{"formula": "trigonal Ba3Fe2InO9", "sg": "P-3m1, trigonal", "case": "substitutional copper impurity at the iron site (CuFe), 1 in 4", "xc": "r²SCAN", "unit cell dimension a [Å]": 5.671, "lattice parameter c [Å]": 6.979, "average nearest-neighbor distance at the 6-coordinate dopant site [Å]": 2.038, "volume change per atom [%]": 0.491}
{"formula": "tetragonal ordered Ge0.875Si0.125", "sg": "P-4m2, tetragonal", "case": "substitutional indium impurity at the germanium site (InGe) (site 1 of 4), 1 in 28", "xc": "r²SCAN", "unit cell dimension a [Å]": 3.999, "lattice parameter c [Å]": 11.39, "average nearest-neighbor distance at the 4-coordinate dopant site [Å]": 2.566, "volume change per atom [%]": 1.545}
{"formula": "tetragonal Co2Al3", "sg": "I4/mmm, tetragonal", "xc": "r²SCAN", "unit cell dimension a [Å]": 2.931, "lattice parameter c [Å]": 14.17}
{"formula": "tetragonal Ca2NiN2", "sg": "I4/mmm, tetragonal", "xc": "r²SCAN", "unit cell dimension a [Å]": 3.558, "lattice parameter c [Å]": 12.07, "expt.": "a = 3.572, c = 12.194 Å (powder XRD)"}
{"formula": "orthorhombic La2Zn4SnGe3", "sg": "C222, orthorhombic", "case": "substitutional aluminum impurity at the germanium site (AlGe) (4-fold site), 1 in 9", "xc": "PBEsol", "unit cell dimension a [Å]": 6.228, "lattice constant b [Å]": 6.195, "lattice parameter c [Å]": 10.39, "average nearest-neighbor distance at the 4-coordinate dopant site [Å]": 2.599, "volume change per atom [%]": -0.577}
{"formula": "cubic PtPd6Ag", "sg": "Fm-3m, cubic", "case": "substitutional iron impurity at the palladium site (FePd), 1 in 24", "xc": "r²SCAN", "unit cell dimension a [Å]": 7.856, "average nearest-neighbor distance at the 12-coordinate dopant site [Å]": 2.741, "volume change per atom [%]": -0.258}
{"formula": "cubic niobium monoxide", "sg": "Pm-3m, cubic", "case": "substitutional erbium impurity at the niobium site (ErNb), 1 in 12", "xc": "PBEsol", "unit cell dimension a [Å]": 4.218, "average nearest-neighbor distance at the 4-coordinate dopant site [Å]": 2.199, "volume change per atom [%]": 1.970}
{"formula": "triclinic Ga8PGeAs5Sb", "sg": "P1, triclinic", "case": "middle pair", "xc": "r²SCAN", "unit cell dimension a [Å]": 7.988, "lattice constant b [Å]": 8.063, "lattice parameter c [Å]": 13.46, "closest separation of the Ge atom pair [Å]": 5.591}
{"formula": "Ga5PSb4", "sg": "Imm2", "xc": "r²SCAN", "unit cell dimension a [Å]": 4.245, "lattice constant b [Å]": 21.22, "lattice parameter c [Å]": 5.977, "calculated density [g/cm³]": 5.347, "average nearest-neighbor distance [Å]": 2.540, "minimum atomic pair distance r_min [Å]": 2.378}
{"formula": "tetragonal Hf2ZrTiN4", "sg": "P4/mmm, tetragonal", "case": "substitutional niobium impurity at the zirconium site (NbZr), 1 in 4", "xc": "r²SCAN", "unit cell dimension a [Å]": 4.473, "lattice parameter c [Å]": 4.474, "average nearest-neighbor distance at the 6-coordinate dopant site [Å]": 2.239, "volume change per atom [%]": -0.783}
{"formula": "tetragonal Ti4CuAl3", "sg": "P4/mmm, tetragonal", "case": "substitutional tin impurity at the aluminum site (SnAl) (site 2 of 2), 1 in 12", "xc": "r²SCAN", "unit cell dimension a [Å]": 2.826, "lattice parameter c [Å]": 15.76, "average nearest-neighbor distance at the 12-coordinate dopant site [Å]": 2.892, "volume change per atom [%]": 1.139}
{"formula": "trigonal Ga7AlP4As4", "sg": "P3m1, trigonal", "case": "substitutional germanium impurity at the arsenic site (GeAs) (site 4 of 4), 6.25% Ge", "xc": "r²SCAN", "unit cell dimension a [Å]": 3.915, "lattice parameter c [Å]": 25.92, "average nearest-neighbor distance at the 4-coordinate dopant site [Å]": 2.420, "volume change per atom [%]": 0.014}
{"formula": "orthorhombic ordered In0.5Ga0.5As", "sg": "Pmm2, orthorhombic", "xc": "r²SCAN", "unit cell dimension a [Å]": 4.156, "lattice constant b [Å]": 12.55, "lattice parameter c [Å]": 5.867}
{"formula": "cubic BaSrMgTaO6", "sg": "F-43m, cubic", "xc": "r²SCAN", "unit cell dimension a [Å]": 8.105}
{"formula": "trigonal BaZrNb2O8", "sg": "P-3m1, trigonal", "xc": "HSE06", "unit cell dimension a [Å]": 5.897, "lattice parameter c [Å]": 7.261, "calculated density [g/cm³]": 4.119, "average nearest-neighbor distance [Å]": 1.927, "minimum atomic pair distance r_min [Å]": 1.759}
{"formula": "trigonal RbCdInCl6", "sg": "P312, trigonal", "xc": "HSE06", "unit cell dimension a [Å]": 6.759, "lattice parameter c [Å]": 7.334}
{"formula": "LaFeCN", "sg": "P4/nmm", "xc": "r²SCAN", "unit cell dimension a [Å]": 3.616, "lattice parameter c [Å]": 7.455, "calculated density [g/cm³]": 7.520, "average nearest-neighbor distance [Å]": 1.884, "minimum atomic pair distance r_min [Å]": 1.459}
{"formula": "trigonal Ru11Rh3", "sg": "P3m1, trigonal", "xc": "r²SCAN", "unit cell dimension a [Å]": 2.704, "lattice parameter c [Å]": 29.95}
{"formula": "La2PtNi4Sb3", "sg": "C222", "case": "Sn substituting for Sb (5-fold site), 1 in 9", "xc": "r²SCAN", "unit cell dimension a [Å]": 6.188, "lattice constant b [Å]": 6.180, "lattice parameter c [Å]": 10.17, "average nearest-neighbor distance at the 5-coordinate dopant site [Å]": 2.580, "volume change per atom [%]": 0.066}
{"formula": "rhombohedral Rb2KAg3Sb2", "sg": "R-3m, rhombohedral", "xc": "r²SCAN", "unit cell dimension a [Å]": 6.358, "lattice parameter c [Å]": 22.91}
{"formula": "chalcopyrite silver indium sulfide", "case": "substitutional sodium impurity at the silver site (NaAg), 10% Na", "xc": "HSE06", "unit cell dimension a [Å]": 5.946, "lattice parameter c [Å]": 11.32, "average nearest-neighbor distance at the 4-coordinate dopant site [Å]": 2.692, "volume change per atom [%]": 0.760}
{"formula": "cubic Nb6WRh", "sg": "Pm-3, cubic", "case": "substitutional manganese impurity at the tungsten site (MnW), 1 in 4", "xc": "r²SCAN", "unit cell dimension a [Å]": 5.164, "average nearest-neighbor distance at the 12-coordinate dopant site [Å]": 2.852, "volume change per atom [%]": -1.061}
{"formula": "hexagonal LiNbTe2", "sg": "P6_3/mmc, hexagonal", "xc": "PBEsol", "unit cell dimension a [Å]": 3.724, "lattice parameter c [Å]": 14.67}
{"formula": "ScTaCr4", "sg": "F-43m", "case": "Mo substituting for Ta, 25% Mo", "xc": "r²SCAN", "unit cell dimension a [Å]": 6.942, "average nearest-neighbor distance at the 16-coordinate dopant site [Å]": 2.902, "volume change per atom [%]": -0.736}